PET-OMat-S (machine-learned potential) run on Al2InB3SbAs5 (Cm) finished: longitudinal speed of sound in a polycrystal = 5.388 km/s, transverse speed of sound in a polycrystal = 3.146 km/s, elastic Debye temperature = 380.9 K
GGA-PBE run on Hf2SiGeO8 (Immm) finished: longitudinal speed of sound in a polycrystal = 7.053 km/s, transverse speed of sound in a polycrystal = 3.878 km/s, elastic Debye temperature = 582.4 K
GGA-PBEsol run on Mg2SiGeAs4 (I-4) finished: longitudinal speed of sound in a polycrystal = 4.928 km/s, transverse speed of sound in a polycrystal = 2.585 km/s, elastic Debye temperature = 298.4 K
MACE-MPA-0 (machine-learned potential) run on cubic perovskite BaNbO3 (Pm-3m) finished: longitudinal speed of sound in a polycrystal = 6.240 km/s, transverse speed of sound in a polycrystal = 3.326 km/s, elastic Debye temperature = 455.8 K
MACE-MPA-0+D3(BJ) (machine-learned potential) run on In4GaSb2As3 (Cm) finished: longitudinal speed of sound in a polycrystal = 3.740 km/s, transverse speed of sound in a polycrystal = 1.894 km/s, elastic Debye temperature = 204.1 K
GGA-PBEsol run on Na2AgIn3S6 (C2/m) finished: longitudinal speed of sound in a polycrystal = 4.577 km/s, transverse speed of sound in a polycrystal = 2.504 km/s, elastic Debye temperature = 305.8 K
PET-OMAD-S (machine-learned potential) run on zinc-blende SiGe finished: longitudinal speed of sound in a polycrystal = 5.923 km/s, transverse speed of sound in a polycrystal = 3.429 km/s, elastic Debye temperature = 409.4 K
PET-MAD-S 1.6 (machine-learned potential) run on AlF3 (R-3m) finished: longitudinal speed of sound in a polycrystal = 8.800 km/s, transverse speed of sound in a polycrystal = 5.068 km/s, elastic Debye temperature = 739.0 K
GGA-PBE run on zinc-blende CdSe finished: longitudinal speed of sound in a polycrystal = 3.495 km/s, transverse speed of sound in a polycrystal = 1.674 km/s, elastic Debye temperature = 180.7 K [expt.: CdSe (P63mc): longitudinal speed of sound = 3.63 km/s, Debye temperature = 180 K; CdSe (hexagonal, class 6mm, P63mc): transverse speed of sound = 1540 m/s (piezoelectrically stiffened shear mode v4D)]
LAK run on B1 ScN finished: longitudinal speed of sound in a polycrystal = 10.30 km/s, transverse speed of sound in a polycrystal = 6.372 km/s, elastic Debye temperature = 921.8 K [expt.: Debye temperature = 721 K]
GGA-PBE run on Nb6BiSb (Pm-3) finished: longitudinal speed of sound in a polycrystal = 5.203 km/s, transverse speed of sound in a polycrystal = 2.752 km/s, elastic Debye temperature = 343.4 K
GGA-PBE run on B1 BaO finished: longitudinal speed of sound in a polycrystal = 4.538 km/s, transverse speed of sound in a polycrystal = 2.558 km/s, elastic Debye temperature = 301.8 K [expt.: longitudinal speed of sound = 4.489 km/s (rock salt, 280 K, adiabatic, Hill average of single-crystal constants, ultrasonic pulse), transverse speed of sound = 2.43 km/s (rock salt, 298 K, adiabatic, Hill average of single-crystal constants, ultrasonic pulse), Debye temperature = 297 K (rock salt, 296 K, from elastic constants, Hill average of single-crystal constants)]
GGA-PBEsol run on SiSn (F-43m) finished: longitudinal speed of sound in a polycrystal = 4.993 km/s, transverse speed of sound in a polycrystal = 2.913 km/s, elastic Debye temperature = 320.9 K
r²SCAN run on rock-salt SnS finished: longitudinal speed of sound in a polycrystal = 4.489 km/s, transverse speed of sound in a polycrystal = 2.518 km/s, elastic Debye temperature = 287.4 K [expt.: SnS (Pnma): longitudinal speed of sound = 3715 m/s (ultrasonic pulse echo), transverse speed of sound = 1701 m/s (ultrasonic pulse echo); SnS (orthorhombic, Pnma): Debye temperature = 270 K (80 K)]
MACE-MPA-0 (machine-learned potential) run on fcc La (Fm-3m) finished: longitudinal speed of sound in a polycrystal = 2.688 km/s, transverse speed of sound in a polycrystal = 1.628 km/s, elastic Debye temperature = 161.0 K [expt.: Debye temperature = 142 K (β, calorimetric, low-temperature limit); La (P63/mmc): transverse speed of sound = 1.486 km/s (293 K); La (hexagonal, P63/mmc): longitudinal speed of sound = 2770 m/s (293 K)]
PET-OMAD-S (machine-learned potential) run on Ge3As4 (P-43m) finished: longitudinal speed of sound in a polycrystal = 3.808 km/s, transverse speed of sound in a polycrystal = 2.069 km/s, elastic Debye temperature = 242.8 K
GGA-PBE run on Cd4Te2SeS (P-42m) finished: longitudinal speed of sound in a polycrystal = 3.353 km/s, transverse speed of sound in a polycrystal = 1.628 km/s, elastic Debye temperature = 170.9 K
PW91 run on Ag2AlGaTe4 (I-4) finished: longitudinal speed of sound in a polycrystal = 3.560 km/s, transverse speed of sound in a polycrystal = 1.751 km/s, elastic Debye temperature = 184.4 K
GFN1-xTB (tight binding) run on Ge5C3 (P-43m) finished: longitudinal speed of sound in a polycrystal = 6.268 km/s, transverse speed of sound in a polycrystal = 3.571 km/s, elastic Debye temperature = 475.8 K
PET-OMat-S (machine-learned potential) run on SnGe (F-43m) finished: longitudinal speed of sound in a polycrystal = 3.868 km/s, transverse speed of sound in a polycrystal = 2.256 km/s, elastic Debye temperature = 239.8 K
MACE-MPA-0 (machine-learned potential) run on InGa2Al2AsP4 (Cm) finished: longitudinal speed of sound in a polycrystal = 6.010 km/s, transverse speed of sound in a polycrystal = 3.254 km/s, elastic Debye temperature = 383.5 K
PBEsol+D3 run on rock-salt KH finished: longitudinal speed of sound in a polycrystal = 4.323 km/s, transverse speed of sound in a polycrystal = 2.656 km/s, elastic Debye temperature = 313.4 K
MACE-MPA-0 (machine-learned potential) run on In2Al3As3P2 (Imm2) finished: longitudinal speed of sound in a polycrystal = 5.398 km/s, transverse speed of sound in a polycrystal = 2.834 km/s, elastic Debye temperature = 325.6 K
SevenNet-0+D3(BJ) (machine-learned potential) run on In4Al2N4AsP (Cm) finished: longitudinal speed of sound in a polycrystal = 4.725 km/s, transverse speed of sound in a polycrystal = 2.177 km/s, elastic Debye temperature = 282.4 K
SevenNet-0 (machine-learned potential) run on Al5GaP3As3 (P31m) finished: longitudinal speed of sound in a polycrystal = 6.133 km/s, transverse speed of sound in a polycrystal = 3.215 km/s, elastic Debye temperature = 380.9 K
PET-OMAD-S (machine-learned potential) run on In6AlBN2P6 (Imm2) finished: longitudinal speed of sound in a polycrystal = 5.312 km/s, transverse speed of sound in a polycrystal = 2.837 km/s, elastic Debye temperature = 346.8 K
PET-OMat-S+D3(BJ) (machine-learned potential) run on β-HgS (F-43m) finished: longitudinal speed of sound in a polycrystal = 3.260 km/s, transverse speed of sound in a polycrystal = 1.517 km/s, elastic Debye temperature = 171.8 K [expt.: HgS (cinnabar, P3121): longitudinal speed of sound = 2.4 km/s, transverse speed of sound = 1.27 km/s; HgS (phase not stated): Debye temperature = 152 K (calorimetric, extrapolated to 0 K)]
LDA run on rock-salt YN (Fm-3m) finished: longitudinal speed of sound in a polycrystal = 7.748 km/s, transverse speed of sound in a polycrystal = 4.721 km/s, elastic Debye temperature = 643.4 K
GGA-PBEsol run on Mg3Zn3Te2Se4 (Cm) finished: longitudinal speed of sound in a polycrystal = 4.077 km/s, transverse speed of sound in a polycrystal = 1.997 km/s, elastic Debye temperature = 224.8 K
EAM (force field) run on Au finished: longitudinal speed of sound in a polycrystal = 3.253 km/s, transverse speed of sound in a polycrystal = 1.196 km/s, elastic Debye temperature = 157.2 K [expt.: longitudinal speed of sound = 3200 m/s (typical value), transverse speed of sound = 1200 m/s, or 1.2 km/s (293 K, hard drawn), Debye temperature = 175 K (from electrical resistivity)]
GGA-PBEsol run on Na3LiAl4O8 (C2) finished: longitudinal speed of sound in a polycrystal = 7.105 km/s, transverse speed of sound in a polycrystal = 3.872 km/s, elastic Debye temperature = 559.3 K
PET-OMat-S (machine-learned potential) run on Nb3Ir (Pm-3n) finished: longitudinal speed of sound in a polycrystal = 5.645 km/s, transverse speed of sound in a polycrystal = 3.094 km/s, elastic Debye temperature = 396.9 K [expt.: Debye temperature = 377 K (calorimetric, specific heat)]